First-principles data

formula & space group & case & experimental value & method & remark & result \\
\hline
ZrNiAgSi₂ & I4̄m2 & - & - & LDA & - & density of states within about 0.2 eV of the Fermi energy 0.321 states/eV per atom \\
Cd2SnS2Te & P3m1 & - & - & SCAN & - & density of states within about 0.2 eV of the Fermi energy 0.090 states/eV per atom \\
W4CuAgGa2 & Pm & - & - & LDA & - & density of states within about 0.2 eV of the Fermi energy 0.464 states/eV per atom \\
V₆Zn₂N & P4/mmm & on the lattice of Ni6Zn2N & - & r2SCAN & - & density of states within about 0.2 eV of the Fermi energy 0.699 states/eV per atom \\
rock-salt scandium phosphide & Fm3̄m & - & - & PBEsol & - & density of states within about 0.2 eV of the Fermi energy 0.133 states/eV per atom; isotropic shear modulus μ (Hill approximation) 65.81 GPa; Hill Young's modulus E_H 163.1 GPa; C11 241.3 GPa; C12 35.86 GPa; C44 48.46 GPa \\
Zr₄CuAl & P4/mmm & - & - & r2SCAN & - & density of states within about 0.2 eV of the Fermi energy 0.812 states/eV per atom \\
Zr₂CoAu₃ & P4mm & on the lattice of Zr2PdAu3 & - & mBEEF & - & density of states within about 0.2 eV of the Fermi energy 0.414 states/eV per atom; electron spin polarization in an energy window around E_F -19.43 %; largest local magnetic moment (spin contribution) 1.431 μB \\
Cu₂AgSb & P4/mmm & - & - & HSE06 & - & density of states within about 0.2 eV of the Fermi energy 0.240 states/eV per atom \\
Pt₅Ag & Cmmm & - & - & rVV10 & - & density of states within about 0.2 eV of the Fermi energy 1.115 states/eV per atom \\
Gd₂MoO₂ & I4/mmm & - & - & MVS & - & density of states within about 0.2 eV of the Fermi energy 0.114 states/eV per atom; electron spin polarization in an energy window around E_F -56.70 %; largest local magnetic moment (spin contribution) 6.776 μB \\
Ni₄Cu₃ & I4/mmm & on the lattice of Zn4Cu3 & - & r2SCAN & - & density of states within about 0.2 eV of the Fermi energy 0.858 states/eV per atom; electron spin polarization in an energy window around E_F -61.05 %; largest local magnetic moment (spin contribution) 0.722 μB \\
ordered Pd₂In₀.₅Ga₂.₅ & Cm & - & - & vdW-DF & - & density of states within about 0.2 eV of the Fermi energy 0.289 states/eV per atom \\
PtNi & Pmmn & - & Ni0.5Pt0.5 (alloy, Fm-3m): ordered moment = 0.28 μB (for Ni, magnetic diffuse neutron scattering) & LDA & - & density of states within about 0.2 eV of the Fermi energy 1.692 states/eV per atom; electron spin polarization in an energy window around E_F -40.12 %; largest local magnetic moment (spin contribution) 0.634 μB \\
Cr₃Al₂B₂ & Cmmm & +2% biaxial strain in the (001) plane, other dimensions held & - & r2SCAN & not the ground state & density of states within about 0.2 eV of the Fermi energy 0.374 states/eV per atom; electron spin polarization in an energy window around E_F -58.00 %; largest local magnetic moment (spin contribution) 2.707 μB; elastic strain energy 11.74 meV per atom; half-trace of the in-plane stress tensor (compression negative) 8.492 GPa \\
Ru₃Ni₂Al₅ & P2/m & -0.75% biaxial strain in the (001) plane & - & LAK & - & density of states within about 0.2 eV of the Fermi energy 0.204 states/eV per atom \\
Ta₂IrGe₂ & P4/mbm & - & - & rSCAN & - & density of states within about 0.2 eV of the Fermi energy 0.740 states/eV per atom \\
Cs₃RuO₄ & I4/mmm & - & - & r2SCAN & - & density of states within about 0.2 eV of the Fermi energy 0.647 states/eV per atom; electron spin polarization in an energy window around E_F 100 %; largest local magnetic moment (spin contribution) 0.662 μB \\
Ti2InAl & P4/mmm & -1.6% biaxial strain in the (100) plane & - & HSE06 & - & density of states within about 0.2 eV of the Fermi energy 0.541 states/eV per atom; mean Fermi speed 4.247 10⁵ m/s; elastic strain energy 6.511 meV per atom; half-trace of the in-plane stress tensor (compression negative) -3.977 GPa \\
Cs2KNiF6 & Fm-3m & - & - & TPSS & - & density of states within about 0.2 eV of the Fermi energy 0.538 states/eV per atom; electron spin polarization in an energy window around E_F 100 %; largest local magnetic moment (spin contribution) 0.834 μB \\
WRu₂Zn & Fm3̄m & - & - & r2SCAN+SOC & - & density of states within about 0.2 eV of the Fermi energy 0.131 states/eV per atom \\
Rh₅Cu₂ & Immm & -1.2% uniaxial strain along [001] & - & r2SCAN+D3(BJ)-ATM & doubtful: the average over energy may be far from the value at the Fermi level itself, and can even change the other way & density of states within about 0.2 eV of the Fermi energy 1.256 states/eV per atom \\
Fe3Al2Si & P-3m1 & - & - & r2SCAN+SOC & - & density of states within about 0.2 eV of the Fermi energy 0.965 states/eV per atom; largest local magnetic moment (spin contribution) 0.112 μB; maximum absolute m_orb over all atomic sites 0.006 μB \\
Cd₂NF & I4₁/amd & - & - & PBEsol & - & density of states within about 0.2 eV of the Fermi energy 0.101 states/eV per atom \\
TiSiGe & Fdd2 & +3% uniaxial strain along [100] & - & LAK & - & density of states within about 0.2 eV of the Fermi energy 0.319 states/eV per atom \\